Young's modulus: theory against experiment

γ-Y2Si2O7: lab: 155 GPa (γ, ceramic) | calculated: r²SCAN 172 GPa; PBE 162.2 GPa; r²SCAN+rVV10 170.9 GPa
Nb2Be17 (R-3m): lab: 296.3 GPa (rhombohedral); 320 GPa (hR19); 296 GPa (polycrystal, 298 K, dynamic) | calculated: r²SCAN 354 GPa; PBEsol 344 GPa
Al2Si2O5(OH)4 (P1): lab: 51.97 GPa (kaolinite) | calculated: r²SCAN+D4 77 GPa; r²SCAN+rVV10 75.7 GPa
c-BP: lab: 324 GPa; 362 GPa (polycrystal, nanoindentation) | calculated: PBE 364.6 GPa; PBE0 395 GPa; PBEsol 371.1 GPa
Na3AlF6 (P21/c): lab: 68 GPa (polycrystal, 99.5% dense, resonance frequency and static compression) | calculated: PBE 68 GPa; r²SCAN+rVV10 87 GPa; r²SCAN 81.6 GPa
ε-AuSn2: lab: 103 GPa (nanoindentation) | calculated: r²SCAN 66 GPa; r²SCAN+rVV10 75 GPa
NbCo2 (Fd-3m): lab: 290 GPa (nanoindentation) | calculated: PET-OMat-S (machine-learned potential) 282.2 GPa; LDA 348 GPa; PBEsol 335.2 GPa
δ-VN: lab: 357 GPa (NaCl type) | calculated: PBE 408.9 GPa; LDA 467.2 GPa; PBE0 476 GPa